Computed values

According to PBE+D3(BJ), Cd3Bi2S2Cl8 (space group C2/m) has an average Cd-site bond length (2 nearest neighbors) of 2.434 Å.

At the DFT (PBEsol) level, ScAlN2 (space group R3m) (+0.75% biaxial strain in the (10-10) plane) shows a lattice parameter a of 3.240 Å, a c-axis length of 16.30 Å, a density ρ of 3.337 g/cm^3, an average nearest-neighbour interatomic distance of 1.953 Å, a shortest N–neighbor distance in the first coordination shell of 1.905 Å and a largest N–ligand distance in the first coordination shell of 2.135 Å.

According to r2SCAN meta-GGA, SrScB4C4 (space group P4/m) (-1% [110] uniaxial strain) has a density of states within about 0.2 eV of the Fermi energy of 0.098 states/eV per atom.

At the DFT (PBE) level, CsSrCl3 (space group P1) shows a lattice parameter a of 5.713 Å, a b-axis lattice constant of 5.713 Å, a c-axis length of 5.713 Å, a density ρ of 2.911 g/cm^3, an average nearest-neighbour interatomic distance of 3.072 Å and a shortest Cl–neighbor distance in the first coordination shell of 2.854 Å.

When NbP (I41md) is measured, the highest zone-centre phonon is 391 cm⁻¹ (single crystal, Raman at room temperature). At the DFT (PBE) level, NbP (space group I41md) (remark: without LO-TO splitting) shows a highest Γ-point phonon frequency of 381 cm⁻¹.

According to DFT (PBE), Fe6GaBi (space group P-6m2) (without spin polarization) has a density of states within about 0.2 eV of the Fermi energy of 2.512 states/eV per atom.

At the DFT (PBE) level, CoBN2 (space group P-6m2) (remark: doubtful: it includes the strain energy of another functional's geometry) shows a formation enthalpy of 0.27 eV/atom.

At the DFT (PBEsol) level, Ba8Sb4OH2 (space group I4/mmm) (under biaxial strain of +1.2% in the (001) plane) shows an out-of-plane strain normal to (001) of -0.568 %.